First-principles data

* iron tantalum nitride FeTa3N6 (Cm, #8): r²SCAN calculated band-gap energy 0.0 eV
* aluminum phosphate (P2, #3): r²SCAN calculated band-gap energy 3.4 eV [measured: AlPO4 (phase not stated): optical gap = 8.1 eV]
* Re3Co intermetallic (Pm-3n, #223): PBEsol calculated band-gap energy 0.0 eV
* molybdenum nitride Mo3N4 (Cmc2_1, #36): r²SCAN calculated band-gap energy 0.0 eV
* Ag1 Ba1 Cu1 Ge1 Se4 (I-4, #82): r2SCAN+rVV10 calculated band-gap energy 0.6 eV
* manganese cobalt silicide Mn2CoSi3 (P3, #143): r²SCAN calculated band-gap energy 0.0 eV
* strontium bismuth oxide Sr2Bi2O7 (Imma, #74): HSE06 calculated band-gap energy 1.7 eV
* yttrium palladium fluoride YPdF7 (P2_1, #4): HSE06 calculated band-gap energy 4.0 eV
* Co2Zr2TaN5 (P21/m): r²SCAN calculated band-gap energy 0.0 eV
* BiS2 (C2/m): G0W0 with spin-orbit coupling calculated band-gap energy 1.3 eV [measured: optical gap = 1.1 eV (at an unstated temperature, by UV-Vis-NIR spectroscopy)]
* K5Ag6TbCu2F32 (P2): an optimally tuned hybrid (remark: 4f levels left out) calculated band-gap energy 6.3 eV
* Ga1 Li1 N5 Sc1 Zr2 (P3m1, #156): HSE06 calculated band-gap energy 1.9 eV